Simulation summary

When Zr2HfInN4 [P2/m, No. 10] is calculated with PBEsol, the formation energy is -1.2 eV/atom.
When MnPt2Sn [Fm-3m] is calculated with r2SCAN, the formation energy is -0.5 eV/atom.
When Ga2NiCo2AuFe2 [P-4m2, No. 115] is calculated with PBEsol, the transverse speed of sound in a polycrystal is 2.419 km/s and the elastic Debye temperature is 351.8 K.
We ran rMS-RPBEl on Ru3CrV4 [P4/mmm, No. 123] (remark: doubtful: it includes the strain energy of another functional's geometry) and found that its formation energy is -0.3 eV/atom.
We ran GFN1-xTB (tight binding) on Zr4S5Se2Te [P3m1, No. 156] (at a pressure of 2 GPa) (remark: doubtful: it relaxed to a cell whose proportions differ from the given one's by over 8%) and found that its density of states within about 0.4 eV of the Fermi level is 0.885 states/eV per atom.
When SnPbTe2 [Pmmm, No. 47] is calculated with r2SCAN, the energy relative to the Pmm2 order is 1.067 meV/atom.
When RuCa2O4 [Cmce, No. 64] (at a pressure of 8 GPa) is calculated with r2SCAN, the volume is 12 Å³/atom. Measurements on RuCa2O4 (Pbca) at ambient pressure find a volume of 12.69 Å³/atom (diffraction).
When ScAgS2O8 [C2/m, No. 12] is calculated with r2SCAN, the formation energy is -1.9 eV/atom.